{"formula": "monoclinic HgPSe₃", "sg": "#15", "xc": "r2SCAN+D3(BJ)", "E_form [eV/atom]": -0.19}
{"formula": "monoclinic Tl₃AsSe₂S", "sg": "#8", "xc": "MACE-MPA-0 (machine-learned potential)", "E_form [eV/atom]": -0.32}
{"formula": "Bi3SbTe6", "sg": "Pm", "xc": "MACE-MPA-0+D3(BJ) (machine-learned potential)", "E_form [eV/atom]": -0.23}
{"formula": "monoclinic W₂NbSiGe₅", "sg": "#8", "xc": "DFT (PBEsol)", "E_form [eV/atom]": -0.20}
{"formula": "TiSn3O8", "sg": "R-3", "xc": "LAK", "remark": "doubtful: it includes the strain energy of another functional's geometry", "E_form [eV/atom]": -2.23}
{"formula": "rhombohedral Ga₃ScO₆", "sg": "#148", "xc": "MACE-MPA-0+D3(BJ) (machine-learned potential)", "E_form [eV/atom]": -2.41}
{"formula": "Sr2Pd4BiAsP2", "sg": "Amm2", "xc": "SevenNet-0 (machine-learned potential)", "E_form [eV/atom]": -0.76}
{"formula": "MgCd2Zn3O6", "sg": "P31m", "xc": "WC", "remark": "doubtful: it includes the strain energy of another functional's geometry", "E_form [eV/atom]": -1.47}
{"formula": "cubic Ga₄Sb₃P", "sg": "#215", "xc": "PET-OMat-S (machine-learned potential)", "E_form [eV/atom]": -0.17}
{"formula": "orthorhombic Ga₃InSb₄", "sg": "#38", "xc": "r2SCAN meta-GGA", "E_form [eV/atom]": -0.21}
{"formula": "orthorhombic GaInAsN", "sg": "#24", "xc": "DFT (PBEsol)", "E_form [eV/atom]": -0.14}
{"formula": "monoclinic Al₂Ga₃InAs₄N₂", "sg": "#8", "xc": "PBE+D3(BJ)", "remark": "doubtful: it includes the strain energy of another functional's geometry", "E_form [eV/atom]": -0.26}
{"formula": "GaVC2", "sg": "R3m", "xc": "MACE-MPA-0 (machine-learned potential)", "E_form [eV/atom]": 0.29}
{"formula": "hexagonal VTa₂N₃", "sg": "#189", "xc": "SevenNet-0 (machine-learned potential)", "E_form [eV/atom]": -0.84}
{"formula": "trigonal TiTl₂F₆", "sg": "#164", "xc": "DFT-LDA", "E_form [eV/atom]": -2.88}
{"formula": "orthorhombic Ti₂N₂O", "sg": "#36", "xc": "MACE-MPA-0 (machine-learned potential)", "E_form [eV/atom]": -1.91}
{"formula": "rhombohedral Fe₂BiTiO₆", "sg": "#146", "xc": "DFT (PBEsol)", "remark": "not the ground state", "E_form [eV/atom]": -1.66}
{"formula": "In2SeS", "sg": "Cm", "xc": "PBE+D3(BJ)", "E_form [eV/atom]": -0.54}
{"formula": "monoclinic Zr₃HfSi₄", "sg": "#6", "xc": "DFT (PBE)", "E_form [eV/atom]": -0.92}
{"formula": "cubic NaO₃I", "sg": "#198", "xc": "DFT (PBEsol)", "remark": "doubtful", "E_form [eV/atom]": -1.05, "expt.": "NaO3I (Pnma): formation enthalpy -481.8 kJ/mol (298.15 K, National Bureau of Standards evaluation of thermochemical measurements)"}
{"formula": "rhombohedral AlGa₄P₅", "sg": "#160", "xc": "DFT (PBEsol)", "E_form [eV/atom]": -0.44}
{"formula": "monoclinic Ni₄Pt₃", "sg": "#12", "xc": "DFT (PBE)", "E_form [eV/atom]": -0.03}
{"formula": "α-silicon nitride", "xc": "DFT-LDA", "remark": "doubtful: it includes the strain energy of another functional's geometry", "E_form [eV/atom]": -1.63, "expt.": "formation enthalpy -850.9 kJ/mol (α)"}
{"formula": "orthorhombic NbTaTiHfB₈", "sg": "#47", "xc": "SevenNet-0 (machine-learned potential)", "E_form [eV/atom]": -0.92}